{"compound": "fcc Fe", "space_group": "Fm-3m", "system": "-1% [110] uniaxial strain", "method": "r2SCAN", "remark": "doubtful: the cells may be in different spin or electronic states, so their differences needn't come from the stated change", "smallest first-neighbour distance of iron [Å]": 2.446}
{"compound": "Pb2Bi2S5", "space_group": "P3m1", "system": "P3m1 order with 36% unlike pairs", "method": "rev-vdW-DF2", "density [g/cc]": 6.948, "mean nearest-neighbour distance [Å]": 2.836, "a-axis lattice constant [Å]": 4.100, "lattice constant c [Å]": 32.59, "measured": "Pb2Bi2S5 (cosalite, Pnma): density = 7.12 g/cm³ (calculated from X-ray cell)"}
{"compound": "Hf3TiP4 (hafnium titanium phosphide)", "space_group": "P-6m2", "system": "50% unlike-species pairs, P-6m2 ordering", "method": "PET-OMAD-S (machine-learned potential)", "ΔEf [eV atom⁻¹]": -1.35}
{"compound": "Si2CGe", "space_group": "C2/m", "method": "PBEsol", "remark": "doubtful: a label or description may not fit the structure that was computed", "DOS near EF (about ±0.2 eV) [states/eV per atom]": 0.263}
{"compound": "V3Hf4Ga intermetallic", "space_group": "Pmmm", "method": "rVV10", "remark": "doubtful", "ΔEf [eV atom⁻¹]": 0.02}
{"compound": "MnFe4Pt3Ni4 intermetallic", "space_group": "Pmmm", "method": "rMS-RPBEl", "DOS near EF (about ±0.4 eV) [states/eV per atom]": 0.696, "spin polarisation near the Fermi level [%]": -47.89, "highest spin moment of any atom [μB]": 3.757}
{"compound": "KUO3", "space_group": "Pm-3m", "method": "HSE06", "highest spin moment of any atom [μB]": 0.870, "measured": "ordered moment = 0.2 μB (for U, low-temperature neutron powder diffraction)"}
{"compound": "Sc6AlSn intermetallic", "space_group": "P4/mmm", "system": "sheared by +4.5% between the [001] and [100] axes", "method": "rev-vdW-DF2", "DOS near EF (about ±0.2 eV) [states/eV per atom]": 1.722}